tantalum pentoxide, (010)-oriented film, ≈13 Å thick, O → Se substitution at the outermost O sites | GGA-PBE (remark: doubtful) | average DOS within approximately ±0.2 eV of the Fermi level 0.394 states/eV per atom
monoclinic sodium hydroxide, point defect Ba_Na, Ba doping level: 12.5% | PBEsol0 | theoretical widest gap in the density of states around EF 3.187 eV | theoretical gap between the highest occupied and lowest unoccupied levels 0.000 eV
TaNbCN (R3m), (11-20) surface, 4.7 Å film | GGA-PBEsol | electron work function 4.19 eV
Zr2PtSe2S4, sheet | GFN1-xTB (tight binding) | directionally averaged hole effective mass (harmonic mean) 0.759 mₑ
(112̄0) scandium aluminate surface (R3c, No. 161), 10.1 Å thick | GGA-PBE | IP 6.71 eV
antifluorite lithium selenide (Fm3̄m, No. 225), point defect I_Se, 1 of 16 replaced | HSE | theoretical widest gap in the density of states around EF 3.556 eV | theoretical gap between the highest occupied and lowest unoccupied levels 0.000 eV
ordered In₀.₅Ga₀.₅S (R3m, No. 160), two-dimensional structure, 1L | PBE+D3(BJ) | formation enthalpy -0.59 eV/atom
Al4AsP3O16 (I-4) | GGA-PBEsol | mean atomic volume 15.9 Å³/atom
(110) anatase-type zirconia surface, 7.1 Å thick | GGA-PBE (remark: doubtful: it includes the strain energy of another functional's geometry) | E_surf 1.55 J m⁻² [measured: ZrO2 (amorphous): mean surface energy = 0.5 J/m² (surface in air, drop solution calorimetry)]
ordered Zr₀.₅Ti₀.₅N (P4/mmm, No. 123), point defect O_N (next to 4 Ti and 2 Zr), O doping level: 25% | r²SCAN+rVV10 | average DOS within approximately ±0.4 eV of the Fermi level 0.509 states/eV per atom
ZrTiCo₂Sb₂ (P4̄m2, No. 115) | GGA-PBEsol | mean atomic volume 17.3 Å³/atom
(100) ordered Mo₀.₅W₀.₅Si₂ surface (P4/nmm, No. 129), 9.7 Å thick | GGA-PBE | E_surf 2.63 J m⁻²
PdAu (R3̄m, No. 166), point defect Ag_Au, 1 of 16 replaced | GGA-PBEsol | lattice parameter a 2.820 Å | cell parameter along the c axis 13.69 Å | average bond length at the dopant site (12 nearest neighbors) 2.807 Å | volume change per atom -0.111 %
Ru₃IrO₈ (Pmmm, No. 47), point defect N_O (site 2 of 4), N doping level: 6.25% | TPSS | average DOS within approximately ±0.4 eV of the Fermi level 0.546 states/eV per atom
In₂Al₃As₂Sb₃ (Cm, No. 8) | r²SCAN+D3(BJ) | theoretical widest gap in the density of states around EF 0.872 eV | theoretical gap between the highest occupied and lowest unoccupied levels 0.872 eV
LaRu₂P₂ (I4/mmm, No. 139) | GGA-PBEsol | lattice parameter a 4.013 Å | cell parameter along the c axis 10.59 Å | crystallographic density Dx 7.848 g/cm^3 | avg. NN distance rNN 2.494 Å | minimum interatomic distance 2.317 Å [measured: a = 4.025, c = 10.662 Å (ThCr2Si2-type tetragonal, powder X-ray diffraction)]
BaSr₃Mn₄O₁₂ (P6̄m2, No. 187) | GGA-PBE (remark: not the ground state; doubtful: the cell and its end members may not have kept one structure) | enthalpy of mixing ΔH_mix from the P63/mmc end members SrMnO₃ and BaMnO₃ 10.78 meV per atom
SnGeSb₄Te₈ (C2/m, No. 12) | HSEsol (remark: doubtful: the step to a band edge, which was taken from another method's bands, may not hold here) | theoretical VBM–CBM gap 0.29 eV
(112̄0) InAlPAs surface (R3m, No. 160), 6.1 Å thick | GGA-PBEsol | IP 5.35 eV
WSiC2 (R3m) | PET-OMAD-S (machine-learned potential) | elastic stiffness c44 59.21 GPa | Poisson's ratio (Hill) 0.338 | longitudinal wave speed cL in a polycrystal 6.306 km s⁻¹ | polycrystalline transverse sound velocity 3.118 km s⁻¹ | Debye temperature ΘD from the average sound velocity 461.9 K
ordered Zr₁.₅Ti₀.₅N (Amm2, No. 38), neutral point defect Va_N (next to 2 Ti and 4 Zr), supercell of 24 atoms | GGA-PBE | average DOS within approximately ±0.4 eV of the Fermi level 0.662 states/eV per atom
B4N2AsP (R3m), (11-20) surface, 5.9 Å film | GGA-PBE | electron affinity χ 4.15 eV
Ge₅C (I4̄m2, No. 119), neutral point defect Va_Ge (site 1 of 3), supercell of 30 atoms | GGA-PBE | average DOS within approximately ±0.4 eV of the Fermi level 0.127 states/eV per atom
Cs₂Pd₂PtSe₄ (Fmmm, No. 69) | GGA-PBEsol | largest normal-mode wavenumber at the simulation cell's Brillouin-zone center 250.8 cm⁻¹ | enthalpy of mixing ΔH_mix from the Fmmm end members Cs₂Pd₃Se₄ and Cs₂Pt₃Se₄ -2.716 meV per atom